SCAN gives SiGe (P-3m1) (+2% biaxial strain in the (0001) plane) a volume per atom of 22.0 Å^3/atom. DFT (PBEsol) predicts that CoCuAl3 (P3m1) has an ab-plane ρ × λ of 12.95 10⁻¹⁶ Ω m², a ρλ figure of merit for c-axis transport of 24.20 10⁻¹⁶ Ω m², a Poisson's ratio (Hill) of 0.231, a polycrystalline longitudinal elastic wave velocity v_l of 7.160 km s⁻¹, a transverse elastic wave velocity in the polycrystal of 4.235 km s⁻¹ and an elastic Debye temperature θ_D of 582.0 K. PBE0@PBE gives trigonal BAl2N3 (#164) a calculated minimum direct energy gap of 6.040 eV. DFT (PBE) gives TiSiC2 (P-4m2) a lowest Γ-point phonon frequency excluding acoustic modes (imaginary reported as negative) of 147.1 cm⁻¹. DFT (PBEsol) gives β-lithium nitride (+3% uniaxial deformation along [1-100], cell otherwise fixed) a calculated minimum direct energy gap of 2.127 eV. As measured, unstrained BN (cubic, F-43m) has a band gap of 6.36 eV. HSE06@PBE gives zinc-blende boron nitride (+3% biaxial strain parallel to (001), zero out-of-plane strain) a calculated E_gap of 5.27 eV. DFT (PBEsol) predicts that Al3P2Sb (P3m1) has a ρ of 3.164 g/cc, a mean NN distance of 2.414 Å, a unit-cell parameter a of 4.022 Å, a lattice constant c of 9.917 Å and an average distance from the Sb site to its 4 nearest neighbors of 2.590 Å. DFT (PBEsol) predicts that O3-NaRhO2 (+3% biaxial strain parallel to (0001), zero out-of-plane strain) has a strain energy of 20.81 meV atom⁻¹ and an average in-plane stress (tensile positive) of 10.05 GPa. DFT-LDA predicts that rock-salt strontium sulfide has a shear modulus (VRH average) of 37.05 GPa, an isotropic Young's modulus in the Voigt–Reuss–Hill (VRH) scheme of 91.78 GPa, an elastic stiffness coefficient c11 of 137.4 GPa, an elastic stiffness coefficient c12 of 19.03 GPa and an elastic stiffness coefficient c44 of 26.82 GPa. When SiRu (phase not stated) is measured, the formation enthalpy is -84.5 kJ/mol, or -0.438 eV/atom (298 K). PBEsol+SOC gives B2 SiRu a ΔH_f of -0.71 eV per atom. Measurements on TiPt (Pm-3m) find a volume of 16.26 Å³/atom (diffraction). DFT (PBE) gives B19 TiPt a volume per atom of 15.7 Å^3/atom. When InSb (F-43m) is measured, the volume is 34.12 Å³/atom (diffraction). DFT (PBE) gives indium antimonide (InSb) a volume per atom of 36.9 Å^3/atom. In experiments on AuCu3 (Pm-3m), the bulk modulus is 152 GPa. DFT (PBEsol) gives L12 AuCu3 a K_0 of 175 GPa. As measured, unstrained Al (Fm-3m) has a band gap of 0 eV (a metal, no gap). DFT (r2SCAN) predicts that aluminum (Al) (+2% uniaxial deformation along [001], cell otherwise fixed) has a calculated E_gap of 0.00 eV. Experiment gives unstrained NaBr (Fm-3m) a band gap of 7.1 eV. GW (G0W0@PBE) predicts that rock-salt sodium bromide (#225) (-1.5% biaxial strain parallel to (110), zero out-of-plane strain) has a calculated E_gap of 6.68 eV. DFT (PBEsol) gives trigonal AlB2N2P (#156) a ΔH_f of -0.69 eV per atom. Measurements on Rb2PtC2 (P-3m1) find a volume of 26.08 Å³/atom (diffraction). DFT (PBEsol) predicts that Rb2PtC2 (P-3m1) has a volume per atom of 25.7 Å^3/atom. Measurements on ZrN (Fm-3m) at ambient pressure find a Poisson's ratio of 0.22 (sound velocity) and a Debye temperature of 515 K (calorimetric, heat capacity). Measurements on ZrN (rock salt, Fm-3m) at ambient pressure find a C44 of 138 GPa. DFT-LDA gives cubic zirconium nitride (under an applied pressure of 10 GPa) an elastic stiffness coefficient c44 of 127.1 GPa, a Poisson's ratio (Hill) of 0.269, a polycrystalline longitudinal elastic wave velocity v_l of 8.511 km s⁻¹, a transverse elastic wave velocity in the polycrystal of 4.786 km s⁻¹ and an elastic Debye temperature θ_D of 708.5 K. Measurements on Ca2PI (R-3m) find a volume of 29.75 Å³/atom (diffraction). PET-OMAD-S (machine-learned potential) predicts that rhombohedral Ca2PI (#166) has a volume per atom of 28.5 Å^3/atom. DFT (PBEsol) gives tetragonal ordered AlP0.5As0.5 (#115) ((001)-plane biaxial strain: +3%) a transverse elastic wave velocity in the polycrystal of 3.737 km s⁻¹ and an elastic Debye temperature θ_D of 439.6 K. In experiments on MgF2 (P42/mnm), the optical gap is 11.8 eV (single crystal, approximate one-photon absorption edge). DFT (PBEsol) gives rutile MgF2 (P42/mnm) a calculated E_gap of 6.88 eV. rSCAN gives trigonal HfSiC2 (#156) (remark: without LO-TO splitting) a highest Γ-point phonon frequency of 800 cm⁻¹. In experiments on unstrained SrO (Fm-3m), the band gap is 6.0 eV. HSE06@PBE gives rock-salt SrO (Fm-3m) (+2.25% biaxial strain in the (001) plane) a calculated E_gap of 4.87 eV. MACE-MPA-0 (machine-learned potential) predicts that tetragonal NbTa2VC4 (#123) has a shear modulus (VRH average) of 203.1 GPa, an isotropic Young's modulus in the Voigt–Reuss–Hill (VRH) scheme of 508.9 GPa, an elastic stiffness coefficient c11 of 715.4 GPa, an elastic stiffness coefficient c12 of 160.9 GPa, an elastic stiffness coefficient c13 of 157.4 GPa and an elastic stiffness coefficient c33 of 706.2 GPa. DFT (r2SCAN) gives tetragonal WMoC (#119) a density of states within about 0.2 eV of the Fermi energy of 0.379 states/eV per atom, an isotropically averaged Drude plasma energy of 4.721 eV, an in-plane Drude plasma frequency of 4.867 eV, a bare c-axis plasma frequency ω_p,c of 4.414 eV, a ρ × λ (directional average) of 12.03 10⁻¹⁶ Ω m² and an ab-plane ρ × λ of 11.75 10⁻¹⁶ Ω m². DFT (r2SCAN) gives Au2S (Pn-3m) a shear modulus (VRH average) of 3.85 GPa, an isotropic Young's modulus in the Voigt–Reuss–Hill (VRH) scheme of 11.36 GPa, an elastic stiffness coefficient c11 of 81.77 GPa, an elastic stiffness coefficient c12 of 77.66 GPa and an elastic stiffness coefficient c44 of 5.85 GPa. PBE+D3(BJ) gives cristobalite-like boron phosphate a CBM effective mass of 0.66 m_0. rSCAN predicts that cubic Au4BiPb (#216) (remark: doubtful: it includes the strain energy of another functional's geometry) has an Au2Pb–Au2Bi mixing energy (Fd-3m endmembers as reference) of -8.735 meV atom⁻¹. rSCAN predicts that lonsdaleite silicon (under uniaxial strain of +2.4% in the [11-20] direction) has a strain energy of 6.334 meV atom⁻¹ and a uniaxial normal stress (compression negative) of 4.170 GPa. DFT (PBEsol) gives orthorhombic VTiSi4 (#22) (constrained to the HfTiSi4 lattice) an electrical resistivity at 300 K of 21.2 μΩ cm. DFT (PBE) predicts that cubic ordered NaBr0.75Cl0.25 (#221) (remark: doubtful: it includes the strain energy of another functional's geometry) has a NaCl–NaBr mixing energy (Fm-3m endmembers as reference) of 8.360 meV atom⁻¹. When TiB2 (P6/mmm) at ambient pressure is measured, the C44 is 262.6 GPa (single crystal, 300 K), the Poisson's ratio is 0.11 (298 K), the longitudinal speed of sound is 11285 m/s, or 11.285 km/s (ceramic), the transverse speed of sound is 7000 m/s (ceramic) and the Debye temperature is 1024 K. PET-OMAD-S (machine-learned potential) predicts that AlB2-type titanium diboride (#191) (under an applied pressure of 7.5 GPa) has an elastic stiffness coefficient c44 of 261.3 GPa, a Poisson's ratio (Hill) of 0.129, a polycrystalline longitudinal elastic wave velocity v_l of 11.53 km s⁻¹, a transverse elastic wave velocity in the polycrystal of 7.525 km s⁻¹ and an elastic Debye temperature θ_D of 1221 K.